With r²SCAN+rVV10, we obtain for Cs4Bi2O5 in No. 11 a B0 of 20 GPa.
Calculations on BaZr6Pb in No. 63 with r²SCAN yield a B0 of 46 GPa.
With r²SCAN+rVV10, we obtain for Zr2FeNiSb2 in No. 122 a B0 of 145 GPa.
Calculations on Nb3VO6(SO4)4 in No. 2 with r²SCAN+rVV10 yield a B0 of 35 GPa.
With r²SCAN, we obtain for Ca3Au in Pnma a B0 of 27 GPa.
With r²SCAN, we obtain for Au3Cd5 in No. 140 a B0 of 88 GPa.
With r²SCAN+D4, we obtain for HfTe4 in No. 11 a B0 of 21 GPa.
Calculations on Fe8Co11Ge4 in P-42m with r²SCAN yield a B0 of 202 GPa.
With r²SCAN+U, we obtain for Cu2Mg7O9 in I4/mmm a B0 of 165 GPa.
With r²SCAN, we obtain for NaCuSe in No. 194 a B0 of 44 GPa.
As measured, ZnWO4 (P2/c) has a bulk modulus of 145 GPa (wolframite, powder, high-pressure x-ray diffraction). With r²SCAN, we obtain for ZnWO4 in P2/c a B0 of 161 GPa.
With r²SCAN, we obtain for Lu2MgO4 in No. 227 a B0 of 136 GPa.
With r²SCAN, we obtain for Mo4Cr4Re4Si23 in C2 a B0 of 225 GPa.
With r²SCAN, we obtain for Li2HgAl2S5 in No. 5 a B0 of 48 GPa.
With r²SCAN, we obtain for Mn8Ir9Au5Al4 in Cmmm a B0 of 181 GPa.
With r²SCAN, we obtain for Zr5PdSn3 in No. 193 a B0 of 119 GPa.
With r²SCAN, we obtain for Ac3AsSe3 in R3c a B0 of 61 GPa.
In the lab, TiO2 (phase not stated) shows a bulk modulus of 215 GPa. Calculations on TiO2 in No. 12 with r²SCAN yield a B0 of 193 GPa.
Calculations on Ti2Ge in No. 194 with r²SCAN yield a B0 of 137 GPa.
Calculations on CuIn11W12O48 in No. 12 with r²SCAN+U yield a B0 of 207 GPa.
With r²SCAN+rVV10, we obtain for LiZnGaSi3S3 in No. 26 a B0 of 66 GPa.
With r²SCAN, we obtain for Zn19Ge(CN2)20 in No. 1 a B0 of 69 GPa.
With r²SCAN+rVV10, we obtain for IrSiTe in Fdd2 a B0 of 148 GPa.
Calculations on TaNb38O40 in No. 1 with r²SCAN yield a B0 of 260 GPa.
Calculations on Pb3HfO8 in No. 3 with r²SCAN yield a B0 of 138 GPa.
With r²SCAN+rVV10, we obtain for HfBi2 in No. 58 a B0 of 80 GPa.
Calculations on MgZn2Be3Te6 in No. 33 with r²SCAN+rVV10 yield a B0 of 53 GPa.
With r²SCAN+rVV10, we obtain for Sr7PbS8 in No. 225 a B0 of 55 GPa.
With r²SCAN, we obtain for Sc2Ta3Ge4 in No. 62 a B0 of 154 GPa.
Calculations on LiTi2Ta6Nb10C15S6 in No. 12 with r²SCAN yield a B0 of 121 GPa.
With r²SCAN, we obtain for Y(BF4)3 in No. 176 a B0 of 29 GPa.
With r²SCAN, we obtain for GaV2O4 spinel in No. 227 a B0 of 209 GPa.